Simulation summary

With PBE0, we obtain for CaMg2 [P63/mmc] a length of lattice vector a of 6.209 angstrom and a unit-cell edge length c of 10.255 angstrom. Experimentally, CaMg2 (P63/mmc) has a = 6.239, c = 10.146 Å (hexagonal).
With HSE06, we obtain for zinc-blende GaSb a rigidity modulus μ of the isotropic aggregate of 35.9 GPa, a polycrystalline Young's modulus E of 88.1 GPa, an isotropic Poisson ratio ν of 0.225, a C11 of 87.0 GPa, a C12 of 36.7 GPa and a C13 of 36.7 GPa. As measured, GaSb (F-43m) has a shear modulus of 35.4 GPa (zincblende, isotropic polycrystal average), a Young's modulus of 85 GPa (polycrystal, 298 K), a Poisson's ratio of 0.3 (sphalerite), a C11 of 88.34 GPa (single crystal, 300 K) and a C12 of 40.3 GPa (cubic).
Calculations on ZrS3 [P2_1/m, monoclinic] with r2SCANh (remark: without LO-TO splitting) yield a highest optical phonon frequency at Γ of 555 cm⁻¹. As measured, ZrS3 (P21/m) has a highest zone-centre phonon of 527 cm⁻¹ (monoclinic ZrS3 type, Raman spectroscopy).
With HSE06, we obtain for scheelite WSrO4 [I4_1/a, tetragonal] (remark: the highest polar mode's) a TO phonon wavenumber at the Brillouin zone centre of 818 cm⁻¹.
With r2SCAN0, we obtain for Ni2In-type GaPtMn a length of lattice vector a of 4.349 angstrom and a unit-cell edge length c of 5.627 angstrom. Experimentally, it has a = 4.328, c = 5.576 Å (diffraction).
Calculations on V2C [Pbcn, orthorhombic] with RPBE yield a volume per atom of 11.1 Å3/atom. Experiment gives it a volume of 10.99 Å³/atom (diffraction).
With LDA, we obtain for alpha-Rh2O3 a ΔHf of -0.99 eV atom⁻¹. Experimentally, Rh2O3 (phase not stated) has a formation enthalpy of -91.5 kcal/mol (298 K).
Calculations on ZnTe [F-43m] with optB86b-vdW yield a TO phonon wavenumber at the Brillouin zone centre of 175 cm⁻¹. As measured, it has a zone-centre TO phonon of 177 cm⁻¹ (300 K).
Calculations on FeNbSb [F-43m, cubic] with PBEsol yield a C33 of 341 GPa, a C44 of 71.2 GPa and a C66 of 71.2 GPa.
With HSE06, we obtain for scheelite-type MoSrO4 [I4_1/a, tetragonal] a calculated direct band gap of 5.41 eV.
Calculations on AlNiY [P-62m, hexagonal] with vdW-DF2 yield a ΔHf of -0.67 eV atom⁻¹.
With vdW-DF-cx, we obtain for wurtzite-stannite CdLi2GeS4 a volume per atom of 21.2 Å3/atom. In experiments on it, the volume is 21.10 Å³/atom (296 K, diffraction).
With r²SCAN, we obtain for Pd2ZrGa [Fm-3m] a length of lattice vector a of 6.411 angstrom. When it is measured, a = 6.375 Å (polycrystal, powder XRD).
Calculations on Cr3Si-type Mo3Si with HSE06+D3 yield an incompressibility of 307 GPa.
With BEEF-vdW, we obtain for Sn3Lu5 [P6_3/mcm, hexagonal] a length of lattice vector a of 8.797 angstrom and a unit-cell edge length c of 6.394 angstrom.
With RPBE, we obtain for Heusler AlTiNi2 a ΔHf of -0.61 eV atom⁻¹.
Calculations on K2Te [Fm-3m, cubic] with optB86b-vdW yield a volume per atom of 44.5 Å3/atom. In experiments on it, the volume is 46.50 Å³/atom (diffraction).
With AM05, we obtain for AlV2C MAX phase (remark: without LO-TO splitting) a highest optical phonon frequency at Γ of 728 cm⁻¹.
Calculations on rhombohedral Bi2Te3 with r²SCAN yield a binding energy per atom relative to free atoms of 2.54 eV atom⁻¹. Experiment gives it a cohesive energy of 2.34 eV per atom (heats of formation).
Calculations on wurtzite CdSe [P63mc] with r2SCAN+D3 (remark: of the electrons alone, at long wavelengths) yield a RI of 2.52 and a refractive index anisotropy (Δn) of 0.0166. As measured, it has a refractive index of 2.6 (300 K, near the band gap, on its long-wavelength side) and a size of the birefringence of 0.0195 (single crystal, at 2600 nm).
With BEEF-vdW, we obtain for Sn3Sc5 [P6_3/mcm, hexagonal] a ΔHf of -0.64 eV atom⁻¹.
With PBE+D3, we obtain for NiLu [Pnma, orthorhombic] a volume per atom of 18.2 Å3/atom.
Calculations on C14 TiCr2 [P63/mmc] with MS2 yield an incompressibility of 216 GPa. Measurements on TiCr2 (P63/mmc) find a bulk modulus of 159 GPa (C14).
With MS2, we obtain for K2Mn(SO4)2·2H2O [P-1] a m_spin(Mn) of 4.24 Bohr magnetons.
With r2SCAN+D4, with HSE06's ε∞, we obtain for hübnerite (WMnO4) a static relative permittivity of 15.2. Measurements on it find a static permittivity of 19.3 (298 K, eps11 component, 5-500 kHz).
With vdW-DF3-opt2, we obtain for Fe2As [P4/nmm] a volume per atom of 12.5 Å3/atom. Measurements on Fe2As (P4/nmm) find a volume of 13.10 Å³/atom (diffraction).
Calculations on inverse spinel Fe2NiO4 [Imma, orthorhombic] (geometry: r2SCAN+U) with r2SCAN with its own U and V yield a m_spin(Fe) of 4.02 Bohr magnetons. Experimentally, Fe2NiO4 (Fd-3m) has an ordered moment of 4.73 μB (for Fe, octahedral site, neutron diffraction).
With optB86b-vdW, we obtain for FeOCl [Pmmn, orthorhombic] a C33 of 33.3 GPa, a C44 of 12.9 GPa and a C66 of 46.7 GPa.
With PBE0, we obtain for OsO4 [C2/c] a ΔHf of -0.81 eV atom⁻¹. In the lab, OsO4 (C2/c) shows a formation enthalpy of -394.1 kJ/mol.
Calculations on rock-salt RbI [Fm-3m] (on the r2SCAN+rVV10 structure) with r2SCAN+rVV10 with independent particles and HSE06's gap, where absorption reaches 1 per μm yield a calculated optical band gap of 4.94 eV. In the lab, it shows a band gap of 6.1 eV (rocksalt).
Calculations on SnHf2C MAX phase [P6_3/mmc, hexagonal] with r2SCAN+D3 yield a C33 of 271 GPa, a C44 of 109 GPa and a C66 of 99.5 GPa.
With revPBE, we obtain for Ba3V4O13 [C2/c] (remark: it relaxed far from the starting structure) a static relative permittivity of 11.9. Experimentally, it has a static permittivity of 9.6 (polycrystal, microwave dielectric measurement).